Formula & Space group & Method & Remark & Heat of formation [eV atom⁻¹] & experiment \\
\hline
zinc-blende BeSe & F$\bar{4}$3m, cubic & optB86b-vdW & - & -0.84 & - \\
MnBaF$_4$ & Cmc2$_1$, orthorhombic & rVV10 & - & -3.25 & - \\
Ni$_2$SiO$_4$ spinel & - & optB86b-vdW & - & -1.64 & formation enthalpy = -328 kcal/mol (spinel, 298 K) \\
Ga$_2$BaGe$_2$O$_8$ & P2$_1$/c, monoclinic & RPBE & - & -1.89 & - \\
NdB4 & P4/mbm & r2SCAN+D3 & - & -0.65 & formation enthalpy = -266 kJ/mol, or -0.552 eV per atom (give or take 0.016, at 298 K) \\
D03 Fe3Ga & Fm-3m & BLYP & - & -0.01 & - \\
Yb2Ni12P7 & P-6 & PBE & - & -0.74 & - \\
UO$_2$ & Fm$\bar{3}$m, cubic & revTPSS & - & -3.21 & formation enthalpy = -270 kcal/mol (298 K) \\
β-K2SO4-type Tl$_2$SeO$_4$ & - & PBEsol & it relaxed far from the starting structure & -0.83 & formation enthalpy = -151 kcal/mol (298 K) \\
Rb$_4$GeP$_4$S$_{12}$ & C2/c, monoclinic & B3LYP & - & -0.77 & - \\
CrAg$_2$O$_4$ & Pnma, orthorhombic & revPBE & it relaxed far from the starting structure & -1.01 & formation enthalpy = -712.1 kJ/mol (298 K) \\
layered VLiO$_2$ & - & PBE & - & -2.24 & - \\
GdCd$_4$O$_{10}$B$_3$ & Cm, monoclinic & PBE+D3 & - & -2.04 & - \\
dreyerite (VBiO$_4$) & - & r2SCANh & - & -2.10 & - \\
rhombohedral Bi2Se3 & R-3m & vdW-DF2 & - & -0.37 & formation enthalpy = -139.6 kJ/mol (powder, 298 K, EMF of concentration cells) \\
C15 Rh$_2$La & - & r2SCAN0 & - & -0.91 & - \\
rock-salt ThC & Fm-3m & rev-vdW-DF2 & - & -0.36 & formation enthalpy = -125.6 kJ/mol (298 K) \\
vacancy-ordered double perovskite SnCs$_2$Br$_6$ & - & PBE & - & -1.26 & - \\
CdEuGeSe$_4$ & Ama2, orthorhombic & optB86b-vdW & - & -0.88 & - \\
MAX-phase V$_2$GeC & - & BLYP & - & -0.38 & - \\
CrB-type PtHf & - & r2SCAN+rVV10 & - & -1.21 & formation enthalpy = -226 kJ/mol, or -1.171 eV/atom (experimental value quoted from Gachon et al.) \\
TiBr4 & Pa-3 & PBE & - & -1.24 & formation enthalpy = -619.6 kJ/mol (298 K) \\
Zn$_2$MoO$_7$Se & P2$_1$, monoclinic & revTPSS & - & -1.41 & - \\
Sn$_3$MgCs$_2$Se$_8$ & P2$_1$2$_1$2$_1$, orthorhombic & vdW-DF2 & - & -0.78 & - \\
cotunnite-type SrH$_2$ & Pnma, orthorhombic & AM05 & - & -0.52 & formation enthalpy = -180.3 kJ/mol (298 K) \\
rutile GeO$_2$ & P4$_2$/mnm, tetragonal & vdW-DF2 & - & -1.61 & formation enthalpy = -580.1 kJ/mol, or -2.004 eV/atom (298.15 K) \\
Ag2MoO4 & Fd-3m & LAK & - & -1.51 & formation enthalpy = -206.6 kcal/mol (298 K) \\
Fe$_2$CdO$_4$ spinel ferrite & - & r2SCAN+rVV10 & - & -1.56 & formation enthalpy = -1065 kJ/mol (298 K) \\
Rb$_2$In$_2$Te$_6$O$_{16}$ & P$\bar{1}$, triclinic & B3LYP & - & -1.28 & - \\
AlB2-type VB2 & P6/mmm & HSE06+D3 & - & -0.87 & formation enthalpy = -203.76 kJ/mol, or -0.70394 eV/atom (298 K) \\
CsCl-type TlCl & - & LAK & - & -1.37 & formation enthalpy = -204.1 kJ/mol, or -1.058 eV/atom (298 K) \\
tetragonal spinel LiZnNbO4 & P4322 & PBEsol & - & -2.29 & - \\